DFT results

SrPbBr4 (P4/mmm) was studied in r²SCAN+rVV10, where its formation enthalpy equals -1.9 eV atom⁻¹.
Within CAM-B3LYP, SrCdAsI (R-3m) (-1% biaxial strain in the (0001) plane) (remark: doubtful: the k-mesh, or the interpolation on it, may be too coarse) is found to have a calculated energy gap of 4.6 eV.
Within WC, RbLaTl2I6 (R3) is found to have an average volume per atom of 47 Å³/atom.
rhombohedral cesium tribromogermanate (R3m) (on the lattice of CsGeCl3) was studied in HSE (remark: doubtful: the cell's symmetry or starting geometry may have kept it from a lower structure), where its average nearest-neighbour interatomic distance equals 2.983 Å and its Br-site bond distance averaged over the first neighbor shell equals 2.756 Å.
tetragonal molybdenum monoboride was studied in r²SCAN, where its formation enthalpy equals -0.5 eV atom⁻¹. When it is measured, the formation enthalpy is -104 kJ/mol (at 298 K).
Mg3Sc2Au2Zn (P-4m2) was studied in sX-LDA, where its electronic DOS in a window of about ±0.2 eV centered on the Fermi energy equals 0.468 states/eV per atom.
TaW2Ga (P4/mmm) (on the lattice of TaV2Ga) was studied in r²SCAN, where its electronic DOS in a window of about ±0.2 eV centered on the Fermi energy equals 0.625 states/eV per atom, its mean Fermi speed equals 4.079 10⁵ m/s, its Drude ħω_p (rms average over x, y and z) equals 4.970 eV, its basal-plane Drude plasma energy ħω_p equals 4.118 eV, its Drude plasma frequency for light polarized along c equals 6.338 eV and its directionally averaged resistivity–mean free path product equals 10.21 10⁻¹⁶ Ω m².
Within HSE, HgZn4STe4 (I-4) is found to have a calculated direct gap Eg,dir of 1.728 eV.
Within GGA-PBEsol, Y2Ni8SnGe (Immm) is found to have an electronic DOS in a window of about ±0.4 eV centered on the Fermi energy of 0.737 states/eV per atom, a VRH shear modulus G of 68.58 GPa, a VRH-averaged elastic modulus E of 179.6 GPa, a highest zone-center phonon frequency of the computed cell of 324.0 cm-1, an excess enthalpy over a mechanical mixture of Cmmm YNi4Sn and Cmmm YNi4Ge of 6.821 meV/atom and a polycrystalline Poisson's ratio ν (Hill average) of 0.309.
IrN2 (iridium dinitride) (P2_1/c) (-1.2% biaxial strain in the (010) plane) was studied in LDA, where its calculated energy gap equals 0.5 eV.
Within vdW-DF-cx, In2Te (Cmcm) (-2% biaxial strain in the (100) plane) is found to have an average volume per atom of 30 Å³/atom.
TiNbCuAl3 (R3m) was studied in r²SCAN, where its formation enthalpy equals -0.5 eV atom⁻¹.
AgCdIrH6 (F-43m) was studied in PET-MAD-S 1.6 (machine-learned potential), where its VRH shear modulus G equals 20.28 GPa, its VRH-averaged elastic modulus E equals 56.18 GPa, its C11 equals 110.8 GPa, its C12 equals 66.86 GPa, its C44 equals 19.22 GPa and its polycrystalline Poisson's ratio ν (Hill average) equals 0.385.
Within LDA, KRbI2O6 (Pm) is found to have a hole effective mass mh* harmonically averaged over directions of 0.719 m_e and a highest zone-center phonon frequency of the computed cell of 696.8 cm-1.
TiNb3 (Immm) was studied in GGA-PBEsol, where its incompressibility equals 162 GPa.
KRb3Br4F4 (Amm2) was studied in r²SCAN+D3(BJ)-ATM, where its mean clamped-ion dielectric constant equals 2.681 and its mean long-wavelength refractive index equals 1.637.
ScPdCuGe2 (I-4m2) (-2.4% biaxial strain in the (001) plane) was studied in r²SCAN+D3(BJ)-ATM, where its electronic DOS in a window of about ±0.2 eV centered on the Fermi energy equals 0.348 states/eV per atom, its energy relative to the unstrained structure equals 10.07 meV/atom and its average in-plane stress (σxx + σyy)/2 (tensile > 0) equals -4.287 GPa.
OsSbS (P2_1/c) was studied in GGA-PBEsol, where its calculated direct gap Eg,dir equals 1.325 eV. When it is measured, the band gap is 1.2 eV (powder, 300 K, handbook value).
Within GGA-PBEsol, SnSi5C6 (Pmm2) is found to have a hole effective mass mh* harmonically averaged over directions of 0.596 m_e, a VRH shear modulus G of 161.9 GPa, a VRH-averaged elastic modulus E of 384.2 GPa, a polycrystalline Poisson's ratio ν (Hill average) of 0.186 and an empirically estimated Vickers hardness of 24.45 GPa.
Within PET-OMat-S+D3(BJ) (machine-learned potential), In2Al3GaAs4P2 (Cm) (at 4 GPa) is found to have an average volume per atom of 22 Å³/atom.
Within HSE, VGe2 (vanadium digermanide) (Fddd) is found to have a lowest zone-center optical phonon frequency (negative if imaginary) of 107.2 cm-1.
B2NP (R3m) was studied in SevenNet-l3i5 (machine-learned potential), where its lowest zone-center optical phonon frequency (negative if imaginary) equals 178.8 cm-1.
LaAuSi (P63mc) was studied in HISS+SOC (remark: doubtful), where its electronic DOS in a window of about ±0.2 eV centered on the Fermi energy equals 0.333 states/eV per atom.
K3NaMoWO8 (P3m1) (+1% uniaxial strain along [11-20]) was studied in SOGGA (remark: doubtful: the cells may differ in a second way, such as a distortion that only some of them made, so their differences needn't come from the stated change), where its energy relative to the unstrained structure equals -0.052 meV/atom and its σ (uniaxial, tension positive) equals 0.258 GPa.